Calculated properties

Formula; Space group; System; experimental value; Functional; Result
cubic Ga5MgO8; F-43m; -; -; r2SCAN; net magnetic moment 0.00 μB/atom
KNb8P4Se8; P-6m2; -; -; r²SCAN+rVV10; net magnetic moment 0.00 μB/atom
orthorhombic ordered InGa0.5Al0.5O3; Pna2_1; -; -; r2SCAN; volume 11.7 Å³/atom
Sc3Ti3C5; Cm; (131) surface; -; PBEsol; surface energy 1.63 J/m2
(311)-oriented cubic ZnCs4Se3 surface; P2_13; -; -; r²SCAN+rVV10; surface energy 0.34 J/m2
cubic Ir2Pb2O7; Fd-3m; -; -; r2SCAN; "shear modulus 105 GPa; Young's modulus 263 GPa"
tetragonal ordered Ga0.2Al0.8As0.5P0.5; P-4m2; Si_P defect; -; r²SCAN, against HSE06's band edges; "defect's deepest level, from the nearer band edge 0.36 eV; defect's acceptor level, above the valence-band top 0.36 eV; defect's classical barrier to capture 3.44 eV; peak energy of the acceptor's emission 1.34 eV"
(0001)-oriented hexagonal La2CsPS2 surface; P6_3/mmc; -; -; band alignment in G0W0 (on r²SCAN's bands); "ionisation energy by G0W0 2.09 eV; electron affinity by G0W0 at the most stable face 0.15 eV"
HfZrO4; P212121; -; -; r2SCAN; bulk modulus 233 GPa
orthorhombic Ru3Ba15O19; Pmmm; -; -; r2SCAN; formation energy -2.49 eV/atom
SrPbO3; R-3; -; SrPbO3 (Pnma): volume = 14.54 Å³/atom (diffraction); r2SCAN; volume 15.9 Å³/atom
orthorhombic Zn2Pd2NiSr5; Pnma; -; -; r2SCAN; net magnetic moment 0.00 μB/atom
orthorhombic PtBa35O36; Amm2; -; -; r2SCAN; volume 20.4 Å³/atom
alpha-NaAlO2; R-3m; -; density = 3.61 g/cm³ (α-NaFeO2 type, high-pressure form, synthesised at 110 kbar and 900 C); HSE06; "computed least direct gap 6.84 eV; density 3.62 g/cm³; energy above competing phases 46 meV/atom"
ZrSi63; P-43m; no spin; -; r2SCAN; "density 2.37 g/cm³; cohesive energy 4.65 eV/atom"
(110)-oriented monoclinic Mo8BeCa7Sr4Ba12O48 surface; Cm; -; -; r2SCAN; surface energy 0.93 J/m2